| Compound | Symmetry | System | Method | Remark | Result | experiment |
|---|---|---|---|---|---|---|
| Cs2InH5 | P4/mmm | +1% strain applied along the [110] axis | hybrid DFT (HSE06) | - | average transverse strain -0.294 % | - |
| Mg2CoO3 | Immm | - | rigid-ion Morse (force field) | not the ground state | average volume per atom 9.5 Å3/atom | - |
| GaBr2 | Cm | on the lattice of GaI2 | rev-vdW-DF2 | - | calculated Eg^dir 3.363 eV | - |
| Pt6Cu2Zn | Fmmm | - | DFT-PBEsol | - | average volume per atom 14.0 Å3/atom | - |
| CuAl8 | I4/mmm | +2% biaxial strain in the (001) plane | DFT (r2SCAN) | - | D(E) averaged from about 0.2 eV below to about 0.2 eV above EF 0.316 states/eV per atom; average of the two in-plane principal stresses (tension taken as positive) 3.651 GPa | - |
| Hf4CdGaN2 | P-6m2 | - | DFT (r2SCAN) | - | E_form -1.17 eV/atom | - |
| Ca2La2CuAgO8 | Amm2 | - | BEEF-vdW | - | D(E) averaged from about 0.4 eV below to about 0.4 eV above EF 0.231 states/eV per atom | - |
| LiPAsN | I212121 | - | DFT (r2SCAN) | - | average volume per atom 14.4 Å3/atom | - |
| C4Br4S3 | P-1 | biaxially strained by +1.5% in the (010) plane | r2SCAN+D3(BJ)-ATM | - | E_strained − E_unstrained 0.430 meV/atom; average of the two in-plane principal stresses (tension taken as positive) 0.204 GPa | - |
| Si2GeC3 | Cm | - | CAM-B3LYP | doubtful: it includes the strain energy of another functional's geometry | relative energy taking the Cm atomic ordering with 50% unlike-species pairs as zero -0.175 meV/atom | - |
| TlGeTe3 | P21/m | 0.5 GPa | DFT-PBEsol | - | calculated Eg 0.00 eV | - |
| wurtzite GaAs | P63mc | biaxially strained by +1.5% in the (11-20) plane | hybrid DFT (HSE06) | - | strain along the (11-20) plane normal -0.698 % | - |
| WFeIr6 | P4/mmm | - | MACE-MPA-0 (machine-learned potential) | - | Hill-averaged shear modulus GH 220.5 GPa; polycrystalline Young's modulus (Hill) 545.7 GPa; Hill-averaged Poisson ratio 0.237; polycrystalline P-wave velocity 5.668 km/s; polycrystalline transverse sound velocity 3.326 km/s; θD^el 450.1 K | - |
| Ag3Rh3Cu6Al4 | Cm | - | DFT (r2SCAN) | - | wavenumber of the lowest-lying optical phonon at the Brillouin zone centre (negative if imaginary) 50.33 cm^-1 | - |
| ZnHg2SSe2 | Cmc21 | - | DFT-PBEsol | - | E_form -0.36 eV/atom | - |
| Zr3Ni4Ge4 | Immm | biaxially strained by -1.2% in the (001) plane | DFT (r2SCAN) | - | maximum first-shell bond length around germanium 2.863 Å; strain along the (001) plane normal 0.791 % | - |
| CaAg2GeS3Se | P21 | - | PET-OMat-S (machine-learned potential) | - | E_form -0.71 eV/atom | - |
| Co2NiMoO6 | R3 | - | SevenNet-0 (machine-learned potential) | - | wavenumber of the lowest-lying optical phonon at the Brillouin zone centre (negative if imaginary) 98.06 cm^-1 | - |
| RuRh2Al3 | P-3m1 | keeping the RuNi2Al3 lattice | DFT (r2SCAN) | - | D(E) averaged from about 0.2 eV below to about 0.2 eV above EF 0.169 states/eV per atom | - |
| CsNaLiSb | P21/m | - | DFT-PBEsol | - | D_calc 3.180 g/cc; average nearest-neighbour interatomic distance 3.082 Å; lattice constant a 6.958 Å; cell length b 5.719 Å; c 7.496 Å; angle between the a and c axes of the conventional cell 94.86 ° | - |
| SrSnZr2O6 | R3 | 4 GPa | DFT (r2SCAN) | - | electron effective mass 0.78 m_0 | - |
| Li9Mg2ZnO3 | P-3m1 | - | DFT-PBEsol | - | D(E) averaged from about 0.4 eV below to about 0.4 eV above EF 0.395 states/eV per atom | - |
| α-SnO | P4/nmm | +1.2% uniaxial strain along [110] | r2SCAN+D3(BJ) | - | average transverse strain -0.216 % | - |
| FeBiO4 | I41/a | 6 GPa | DFT-PBEsol | - | net spin moment 0.50 Bohr magnetons per atom | - |
| Sr2CuGe | R3m | - | DFT (r2SCAN) | doubtful: differences from other cells or methods may come from unequal k-meshes, smearings or other settings | single-crystal elastic constant C44 3.72 GPa | - |
| 2H-AlP | - | under biaxial strain of -2.25% in the (0001) plane, other dimensions fixed | hybrid DFT (HSE06) | - | calculated Eg 2.67 eV | unstrained AlP (phase not stated): band gap = 2.5 eV (at 0 or 4 K) |
| NaVS2 | R3m | - | DFT-PBEsol | not the ground state | average volume per atom 17.6 Å3/atom | volume = 16.98 Å³/atom (diffraction) |
| Sr4Ga6O12S | I-43m | biaxially strained by +0.75% in the (001) plane | DFT (r2SCAN) | - | E_strained − E_unstrained 0.400 meV/atom; average of the two in-plane principal stresses (tension taken as positive) 0.537 GPa | - |
| SrMg4Ge3 | P4/mmm | - | SCAN+rVV10 | - | D(E) averaged from about 0.2 eV below to about 0.2 eV above EF 0.131 states/eV per atom | - |
| Cr2Ir | Fd-3m | biaxially strained by +1% in the (001) plane | optB86b-vdW | - | D(E) averaged from about 0.2 eV below to about 0.2 eV above EF 0.791 states/eV per atom | - |
| C8H6Br4 | P-1 | 4 GPa | rVV10 | - | calculated Eg^dir 2.690 eV | - |
| ordered Sr0.75Ca0.25O | Cmmm | - | DFT (LDA) | doubtful: it includes the strain energy of another functional's geometry | E_form -3.13 eV/atom | - |